Q: What does G₀W₀@r²SCAN give for Cs2Ba3(P2O7)2 (P212121) (on the r2SCAN structure)?
A: The theoretical direct band gap is 8.02 eV.

Task: estimate the DFT-HSE06 result for Gd2Ba3P4S16 (Pbcn) (using the r²SCAN-relaxed structure).
Answer: theoretical direct band gap 3.44 eV

Task: estimate the r²SCANh result for Li3N (P6/mmm).
Answer: theoretical direct band gap 2.29 eV

Task: estimate the AM05 result for Nd4InSbS9 (P43212) (remark: 4f levels left out).
Answer: theoretical direct band gap 2.13 eV

Task: estimate the RPBE result for the lithium nitride LiN3 (C2/m).
Answer: theoretical direct band gap 4.41 eV

Task: estimate the DFT-HSE06 result for double perovskite TiMgLa2O6 (using the r²SCAN-relaxed structure).
Answer: theoretical direct band gap 4.94 eV

Q: What does B3LYP give for CsSbS2 (P21/c) (on the r2SCAN+rVV10 structure)?
A: The theoretical direct band gap is 3.22 eV.

Q: What does G₀W₀@r²SCAN give for vacancy-ordered double perovskite SnRb2Br6 (lattice parameters and atomic positions from r2SCAN+rVV10)?
A: The theoretical direct band gap is 3.56 eV.

Task: estimate the RPBE result for rock-salt MnS.
Answer: theoretical direct band gap 1.40 eV

Q: What does CAM-B3LYP give for LiGaSe2 (Pna21) (on the r2SCAN structure)?
A: The theoretical direct band gap is 5.75 eV.
Experiment gives LiGaSe2 (Pna21) a band gap of 3.3 eV (powder, diffuse reflectance).

Task: estimate the PBE0 result for Zr2La2O7 pyrochlore.
Answer: theoretical direct band gap 6.40 eV

Task: estimate the GLLB-SC result for cubic GaSb (lattice parameters and atomic positions from r2SCAN+rVV10).
Answer: theoretical direct band gap 0.37 eV
Experiment gives it a band gap of 0.67 eV (zincblende, 300 K).

Q: What does B3LYP give for the thallium copper tin sulfide Tl2Cu2SnS4 (Ibam)?
A: The theoretical direct band gap is 2.16 eV.

Q: What does DFT (LDA) give for α-NbO2 (I4_1/a)?
A: The theoretical direct band gap is 0.47 eV.

Q: What does mBJ give for BaV2O8Se (Pnma) (using the r²SCAN-relaxed structure)?
A: The theoretical direct band gap is 2.55 eV.
As measured, it has a band gap of 2.13 eV (powder, UV-vis diffuse reflectance).

Task: estimate the B3LYP result for the lithium hydride LiH (Fm-3m) (using the r²SCAN-relaxed structure).
Answer: theoretical direct band gap 4.75 eV

Q: What does BLYP give for lanthanum orthoferrite (FeLaO3)?
A: The theoretical direct band gap is 0.66 eV.

Q: What does SCAN give for the iridium selenide IrSe2 (Pnma)?
A: The theoretical direct band gap is 0.68 eV.

Q: What does r²SCAN, corrected for spin-orbit coupling give for KYTe2O6 (Pnma)?
A: The theoretical direct band gap is 3.44 eV.

Q: What does DFT-HSE06 give for layered perovskite Nb2Sr2O7 (Cmc2_1)?
A: The theoretical direct band gap is 4.41 eV.
Measurements on Nb2Sr2O7 (Cmc21) find a band gap of 3.9 eV (layered perovskite).

Q: What does LC-ωPBE give for Ba2GdInSe5 (Cmc21) (on the r2SCAN+rVV10 structure)?
A: The theoretical direct band gap is 6.63 eV.
Experiment gives it a band gap of 2.24 eV (diffuse reflectance).

Q: What does mTASK give for the silver telluride AgTe (Pnma) (lattice parameters and atomic positions from r2SCAN+rVV10)?
A: The theoretical direct band gap is 0.75 eV.
In the lab, it shows a band gap of 0.73 eV (orthorhombic).

Task: estimate the PBE0 result for the copper niobium oxide CuNb3O8 (P2_1/c) (using the r²SCAN-relaxed structure).
Answer: theoretical direct band gap 2.58 eV
In experiments on CuNb3O8 (P21/c), the smallest direct gap is 1.45 eV (powder, optical absorption edge).

Task: estimate the G₀W₀@PBE result for weissbergite (TlSbS2) (P-1) (on the r2SCAN+rVV10 structure).
Answer: theoretical direct band gap 2.03 eV
Measurements on TlSbS2 (P-1) find a smallest direct gap of 1.69 eV (300 K, reflectivity).

Task: estimate the G₀W₀@r²SCAN result for zinc-blende BSb (using the r²SCAN-relaxed structure).
Answer: theoretical direct band gap 3.32 eV

Q: What does HSE06+D3 give for NaIn(TeO3)2 (Pbca)?
A: The theoretical direct band gap is 4.38 eV.

Task: estimate the r²SCAN0 result for demicheleite-(I) (BiSI) (Pnma) (lattice parameters and atomic positions from r2SCAN+rVV10).
Answer: theoretical direct band gap 3.35 eV
Experiment gives it a smallest direct gap of 1.63 eV (room-temperature photoluminescence peak).

Q: What does an optimally tuned hybrid with spin-orbit coupling give for fangite (Tl3AsS4) (lattice parameters and atomic positions from r2SCAN+rVV10)?
A: The theoretical direct band gap is 2.36 eV.
Experimentally, Tl3AsS4 (Pnma) has a band gap of 1.8 eV.

Q: What does DFT-PBE give for monoclinic TaInO4?
A: The theoretical direct band gap is 3.73 eV.

Q: What does PBE0 give for the strontium tin selenide Sr2SnSe5 (P2_12_12)?
A: The theoretical direct band gap is 2.59 eV.

Q: What does HSE06 with spin-orbit coupling give for NaCl-type BaSe (lattice parameters and atomic positions from r2SCAN+rVV10)?
A: The theoretical direct band gap is 2.86 eV.
As measured, BaSe (Fm-3m) has a smallest direct gap of 3.66 eV (NaCl type, single crystal, 2 K, direct gap at X point).

Q: What does HSE06, corrected for spin-orbit coupling give for chalcopyrite GaCuTe2 (I-42d)?
A: The theoretical direct band gap is 1.09 eV.
Experiment gives it a band gap of 1.2 eV (chalcopyrite, 300 K).